r2SCAN predicts that CsK2PuF6 (R3) has an average volume per atom of 22.2 Å³/atom.
r²SCAN+rVV10 gives SrNpBr6 (C2/m) an average volume per atom of 36.0 Å³/atom.
r2SCAN gives Sc4NiRh2Ga (R-3m) an average volume per atom of 16.9 Å³/atom.
r2SCAN predicts that RhOF (P21) has an average volume per atom of 11.6 Å³/atom.
r²SCAN+rVV10 gives Na2InGa3I6 (C2/m) an average volume per atom of 35.3 Å³/atom.
r2SCAN gives Y2RhSn (P21/m) an average volume per atom of 24.9 Å³/atom.
r2SCAN gives Ce2GeNbN5 (Cmc21) an average volume per atom of 12.9 Å³/atom.
r2SCAN predicts that Ag3Ga8 (Pm-3m) has an average volume per atom of 19.1 Å³/atom.
r2SCAN gives Sc2Cu4Zn5 (Fmmm) an average volume per atom of 15.3 Å³/atom.
r2SCAN gives LaNiRhSnAs (P4/nmm) an average volume per atom of 19.5 Å³/atom.
r2SCAN predicts that MnRu3Ir12 (P4/mmm) has an average volume per atom of 14.0 Å³/atom.
r2SCAN gives CsCm2F8 (C2/m) an average volume per atom of 16.1 Å³/atom.
r2SCAN predicts that Ni6Zn5Sn (Cmmm) has an average volume per atom of 12.2 Å³/atom.
r2SCAN gives Y2BiPuO8 (Cmmm) an average volume per atom of 15.1 Å³/atom.
r²SCAN+rVV10 predicts that CsRb2LaI6 (R3) has an average volume per atom of 53.6 Å³/atom.
r2SCAN predicts that La3Ni4Sn4 (Immm) has an average volume per atom of 22.8 Å³/atom.
r²SCAN+rVV10 gives RbAu3Se2 (P-3m1) an average volume per atom of 27.8 Å³/atom. In the lab, RbAu3Se2 (P-3m1) shows a volume of 28.17 Å³/atom (diffraction).
r²SCAN+rVV10 predicts that Tl2NpPuS4 (P2/m) has an average volume per atom of 27.0 Å³/atom.
r2SCAN predicts that Sc2Sn (P63/mmc) has an average volume per atom of 22.7 Å³/atom.
r²SCAN+U+rVV10 predicts that Cu(BF4)2 (C2/m) has an average volume per atom of 11.4 Å³/atom.
r2SCAN gives Ta2MnFe3 (P63/mmc) an average volume per atom of 13.5 Å³/atom.
r2SCAN gives Ce2SbON (I-4m2) an average volume per atom of 20.1 Å³/atom.
r²SCAN+U gives LaCr3Ti4O12 (Im-3) an average volume per atom of 10.7 Å³/atom.
r2SCAN predicts that Sc5CoIr4 (P4/mmm) has an average volume per atom of 16.4 Å³/atom.
r²SCAN+rVV10 predicts that LaIn2GaBr6 (R3) has an average volume per atom of 35.7 Å³/atom.
r2SCAN gives VCo2Al3 (P4/mmm) an average volume per atom of 12.5 Å³/atom.
r2SCAN predicts that Sc6Mg2CS (Fm-3m) has an average volume per atom of 21.4 Å³/atom.
r²SCAN+rVV10 predicts that KTlCdCl4 (P21/m) has an average volume per atom of 29.9 Å³/atom.
r²SCAN+U gives RbCe(CO3)2 (C2/c) an average volume per atom of 14.8 Å³/atom.
r2SCAN gives Ra3SeO6 (R-3) an average volume per atom of 16.9 Å³/atom.
r2SCAN predicts that Ta2FeGa3 (P63/mmc) has an average volume per atom of 14.6 Å³/atom.
r2SCAN predicts that Ba4MgPu3O12 (C2/m) has an average volume per atom of 15.9 Å³/atom.